{"formula": "ThTi2O6", "sg": "C2/m", "case": "+2% uniaxial strain along [001]", "xc": "SevenNet-l3i5 (machine-learned potential)", "lowest optical-branch frequency at the BZ center (negative for an imaginary mode) [cm⁻¹]": 100.2}
{"formula": "Na₄SnO₄ (sodium orthostannate)", "sg": "P-1", "xc": "PBE0@PBE", "theoretical smallest direct gap [eV]": 4.494}
{"formula": "Ni₂AgCu₃", "sg": "Pm", "xc": "LAK", "remark": "doubtful: it includes the strain energy of another functional's geometry", "heat of formation [eV/atom]": 0.22}
{"formula": "YIn₂AlO₆", "sg": "R3", "case": "-0.8% uniaxial strain along [0001]", "xc": "DFT (r2SCAN)", "a-axis length [Å]": 5.398, "unit-cell edge length c [Å]": 14.27, "crystal density [g cm⁻³]": 6.110, "average nearest-neighbor distance [Å]": 2.006, "minimum first-shell distance around In [Å]": 2.107, "largest In–ligand distance in the first coordination shell [Å]": 2.292}
{"formula": "Ge₃Si₅", "sg": "Cm", "case": "+2% uniaxial strain along [100]", "xc": "DFT (LDA)", "remark": "doubtful: the gap is so narrow that the bands may be inverted", "directionally averaged hole effective mass (harmonic mean) [mₑ]": 0.168}
{"formula": "ScYN2", "sg": "I41/amd", "xc": "MACE-MPA-0 (machine-learned potential)", "remark": "without LO-TO splitting", "maximum zone-center phonon frequency (no LO-TO splitting) [cm⁻¹]": 482}
{"formula": "ZrS₂ (zirconium disulfide)", "case": "two-dimensional structure", "xc": "WC", "electron affinity (EA) [eV]": 5.35}
{"formula": "ilmenite-type manganese metastannate", "case": "-0.75% uniaxial strain along [1-100]", "xc": "DFT (PBEsol)", "mean lateral strain ε_lat [%]": 0.291}
{"formula": "SrLa₂NiO₅", "sg": "I4/mcm", "xc": "PBE+U", "a-axis length [Å]": 6.834, "unit-cell edge length c [Å]": 11.63}
{"formula": "rock-salt calcium selenide", "sg": "Fm-3m", "case": "-0.75% uniaxial strain along [110]", "experiment": "unstrained CaSe (NaCl type, Fm-3m): band gap = 3.85 eV (single crystal, 2 K, indirect, X conduction band to Γ valence band)", "xc": "DFT (PBEsol)", "theoretical bandgap energy [eV]": 1.83}
{"formula": "W₃Fe", "sg": "R-3m", "xc": "DFT (r2SCAN)", "average DOS within approximately ±0.2 eV of the Fermi level [states/eV per atom]": 0.558, "⟨vF⟩ [10⁵ m/s]": 5.315, "near-EF spin polarization [%]": 31.00, "highest spin magnetic moment among all atomic sites [μ_B]": 2.758}
{"formula": "MgGeO₂", "sg": "P3m1", "xc": "DFT (PBEsol)", "average volume per atom [Å^3/atom]": 14.2}
{"formula": "K₃BaSe₂Br", "sg": "P4/mmm", "xc": "rev-vdW-DF2", "average volume per atom [Å^3/atom]": 41.0}
{"formula": "W₂SeTe₃", "case": "two-dimensional structure, +3% uniaxial strain in its plane, at right angles to a shortest lattice vector, other dimensions held", "xc": "HSE06@PBE", "remark": "doubtful", "electron affinity (EA) [eV]": 3.31}
{"formula": "TiNbCo4", "sg": "R-3m", "case": "+2.25% shear strain between [1-100] and [0001]", "xc": "DFT (LDA)", "average DOS within approximately ±0.4 eV of the Fermi level [states/eV per atom]": 1.438}
{"formula": "In₂Sc₄BN₇", "sg": "Imm2", "xc": "DFT (PBE)", "remark": "doubtful", "directionally averaged hole effective mass (harmonic mean) [mₑ]": 0.596}
{"formula": "CoB (cobalt monoboride)", "sg": "Pnma", "case": "at 5 GPa", "xc": "DFT (PBE)", "remark": "doubtful", "average DOS within approximately ±0.2 eV of the Fermi level [states/eV per atom]": 0.181}
{"formula": "SnSi2CGe2", "sg": "Cm", "case": "+3.38% shear strain between [001] and [010]", "xc": "DFT (PBE)", "average nearest-neighbor distance [Å]": 2.144, "minimum first-shell distance around Sn [Å]": 2.259, "largest Sn–ligand distance in the first coordination shell [Å]": 2.259}
{"formula": "HfZrTiSe₆", "case": "two-dimensional structure", "xc": "DFT (r2SCAN)", "electron affinity (EA) [eV]": 5.36}
{"formula": "Cu₂InGaS₄", "sg": "I-4", "xc": "DFT (PBEsol)", "crystal density [g cm⁻³]": 4.696, "average nearest-neighbor distance [Å]": 2.300, "a-axis length [Å]": 5.373, "unit-cell edge length c [Å]": 10.78, "average nearest-neighbor distance at the 4-coordinate S site [Å]": 2.332}
{"formula": "ErCo₆Sn₄Ge₂", "sg": "P6/mmm", "xc": "DFT (PBE)", "a-axis length [Å]": 5.250, "unit-cell edge length c [Å]": 8.382}
{"formula": "alpha-cristobalite SiO2", "sg": "P41212", "case": "+2.25% shear strain between [110] and [001]", "experiment": "unstrained SiO2 (P41212): highest zone-centre phonon = 1196 cm⁻¹ (powder, infrared spectroscopy)", "xc": "DFT (PBE)", "remark": "without LO-TO splitting", "maximum zone-center phonon frequency (no LO-TO splitting) [cm⁻¹]": 1130}
{"formula": "WS₃ (tungsten trisulfide)", "sg": "P6/mmm", "xc": "HSE03", "theoretical bandgap energy [eV]": 0.00}
{"formula": "cubic cesium lead bromide", "sg": "Pm-3m", "experiment": "a = 5.874 Å (perovskite, high-temperature form); CsPbBr3 (orthorhombic, Pnma): density = 4.86 g/cm³", "xc": "DFT (PBEsol)", "a-axis length [Å]": 5.882, "crystal density [g cm⁻³]": 4.732, "average nearest-neighbor distance [Å]": 3.184, "minimum first-shell distance around Br [Å]": 2.941, "largest Br–ligand distance in the first coordination shell [Å]": 2.941}